Simulation summary

* BeZn3S4(100) slab (space group I-42m, #121), 5.2 Å slab: DFT-PBEsol CBM depth below vacuum 5.18 eV
* YAB (YAl3B4O12), Ga dopant on an Al site, 1 in every 6 substituted: DFT-PBEsol (remark: doubtful: the cell isn't fully relaxed) calculated max. energy gap near E_F 5.277 eV, calculated energy gap between occupied and unoccupied states 5.277 eV [experimental value: undoped YAl3B4O12 (R32): optical gap = 7.5 eV (ultraviolet transmission cutoff)]
* TlCdF2Br (space group P4mm): EV93 orientationally averaged effective hole mass (harmonic average) 1.593 mₑ
* ScPt6Al (space group P4/mmm, #123), Ga dopant on a Pt site (next to 4 Al and 8 Pt), 1 in every 24 substituted: DFT-PBEsol ΔE_sub -0.93 eV
* cubic CeO2: HSEsol calculated E_g^dir 3.730 eV [experimental value: smallest direct gap = 3.27 eV (cubic fluorite, powder, UV-vis absorption)]
* Ca5Mg (space group P4/mmm, #123), neutral missing Ca atom (site 3 of 3), 24-atom host supercell, Ca-rich regime: r2SCAN+D3(BJ)-ATM formation enthalpy 1.33 eV
* Ni2BiSbP2 (space group P21, #4): DFT-r2SCAN P–neighbour distance averaged over the 3 closest atoms 2.319 Å
* Sc3Pd7 (space group C2/m), (100) surface, 7.0 Å film: r2SCAN+SOC calculated energy band gap 0.00 eV